## Ba2ZrTiO6 (space group P4/mmm), -3% biaxial strain in the (001) plane
PET-OMAD-S+D3(BJ) (machine-learned potential) results
E_strain: 30.15 meV per atom
⟨σ∥⟩ (tension positive): -12.89 GPa

## W2MoSi6 (space group C222), +4.5% shear strain between [100] and [001]
PBE results
E_strain: 12.06 meV per atom
shearing stress: 6.316 GPa

## Ga₂AlN₃ (space group Imm2), +2% strain applied along the [010] axis
r2SCAN+rVV10+SOC results
harmonic mean of the directional hole effective masses: 0.594 mₑ
E_strain: 4.070 meV per atom
longitudinal stress in uniaxial tension (+) or compression (−): 5.872 GPa

## ordered Cd₀.₂₅Hg₀.₂₅Zn₀.₅Se (space group P3m1), (112̄0) biaxial strain, ε = -1%
RPBE results
E_strain: 1.183 meV per atom
⟨σ∥⟩ (tension positive): -0.672 GPa

## ordered W₀.₂₅Mo₀.₇₅O₃, 2D sheet, +1% in-plane uniaxial strain perpendicular to the shortest lattice vector
r2SCAN results
remark: doubtful
ionization potential: 8.33 eV

## Ga₄N₂PAs (space group P3m1)
PBE results
electronic DOS in a window of about ±0.2 eV centered on the Fermi energy: 0.075 states/eV per atom

## YNiSi₃ (space group Cmmm)
PBE results
formation energy: -0.69 eV atom⁻¹

## lead nickel tungstate (space group Fm3̄m), -2% strain applied along the [001] axis
r2SCAN results
net magnetic moment μ: 0.20 μB per atom

## elemental selenium (space group P3₁21), (0001) biaxial strain, ε = -1.2%
PBE+D3(BJ) results
V/N: 23.8 Å³ per atom
measured: unstrained Se (P3221): volume = 27.10 Å³/atom (diffraction)

## B₂NP (space group P3̄m1)
PBEsol results
electronic DOS in a window of about ±0.2 eV centered on the Fermi energy: 0.276 states/eV per atom
Fermi-surface average of vF: 9.977 10⁵ m/s

## ordered GaP₀.₅As₀.₅ (space group Cmm2), -3% strain applied along the [100] axis
PBEsol results
CBM effective mass: 0.17 mₑ

## K₄CdP₂ (space group R3̄m), +2% strain applied along the [0001] axis
LDA results
mean ε_trans: -0.398 %

## Ga₃N₂P (space group P3m1), (0001) biaxial strain, ε = -1%
PBEsol results
V/N: 13.7 Å³ per atom

## rubidium calcium trifluoride (space group Pm3̄m)
LDA results
Voigt–Reuss–Hill shear modulus: 31.37 GPa
E_VRH: 80.90 GPa
elastic stiffness constant C11: 143.0 GPa
elastic stiffness constant C12: 24.60 GPa
elastic stiffness constant C44: 19.91 GPa
measured: shear modulus = 27.28 GPa (cubic perovskite, 298 K, Hill average of measured single-crystal elastic constants, ultrasonic pulse)

## NbTiSe₃Te (space group P3m1)
r2SCAN+rVV10 results
V/N: 23.3 Å³ per atom

## β-tin elemental silicon (space group I4₁/amd)
PET-MAD-S 1.6 (machine-learned potential) results
V/N: 15.2 Å³ per atom
measured: Si (Fd-3m): volume = 20.02 Å³/atom (298 K, diffraction)

## ZrPt₃Se₈ (space group P2/m), at p = 2 GPa
PBE results
calculated Eg: 0.00 eV

## Mg3Ti2O7 (space group Cmc21), -1.2% biaxial strain in the (001) plane
PBE results
calculated Eg: 2.88 eV

## YGa₅ (space group P6/mmm)
MACE-MPA-0 (machine-learned potential) results
formation energy: -0.18 eV atom⁻¹

## NaBaZrBiO6 (space group F-43m)
GLLB-SC results
remark: doubtful
harmonic mean of the directional hole effective masses: 2.374 mₑ

## normal spinel dimagnesium titanate (space group Fd3̄m)
HSE06 results
calculated Eg: 6.26 eV

## Pb₃BrI₅ (space group P3m1)
LDA results
B0: 17 GPa

## WMoCSi (space group P3m1), (0001) biaxial strain, ε = +2%
r2SCAN results
electronic DOS in a window of about ±0.2 eV centered on the Fermi energy: 0.319 states/eV per atom
Fermi-surface average of vF: 4.481 10⁵ m/s
E_strain: 14.67 meV per atom
⟨σ∥⟩ (tension positive): 9.000 GPa

## CrMoN₂ (space group P3m1), in the WMoN₂ lattice
r2SCAN+rVV10 results
net magnetic moment μ: 0.51 μB per atom

## CoPd (space group Pm3̄m)
r2SCAN results
net magnetic moment μ: 1.20 μB per atom
measured: CoPd (alloy, Fm-3m): saturation moment per atom = 1.165 μB (magnetic induction)

## CuInI₄ (space group R3̄m), (0001) biaxial strain, ε = -3%
PBE+D3(BJ) results
V/N: 30.5 Å³ per atom

## MgCd₃Zn₂Te₆ (space group P3m1), (0001) biaxial strain, ε = -1%
PBEsol results
unit-cell parameter a: 4.428 Å
lattice constant c: 22.32 Å
ρ_calc: 5.513 g/cm3
avg. NN distance rNN: 2.716 Å
shortest center-to-vertex distance in the Cd coordination polyhedron: 2.772 Å
maximum first-shell Cd–neighbour separation r_max: 2.795 Å

## SrGaAl₂Si (space group P3̄m1)
PET-MAD-S 1.6 (machine-learned potential) results
formation energy: -0.28 eV atom⁻¹

## ZrWS₂ (space group Pmm2)
HSEsol results
calculated Eg: 0.00 eV

## Li6O2ClBr (space group P4/mmm)
r2SCAN+D4 results
remark: doubtful
harmonic mean of the directional hole effective masses: 1.152 mₑ

## PtNi3Ge4 (space group Pm), +1% biaxial strain in the (100) plane
PBE results
calculated Eg: 0.00 eV

## ordered Ni₃Ga₀.₅Al₀.₅ (space group P4/mmm), +2% equibiaxial strain in (001), other strain components zero
PBEsol results
remark: doubtful
E_strain: 10.73 meV per atom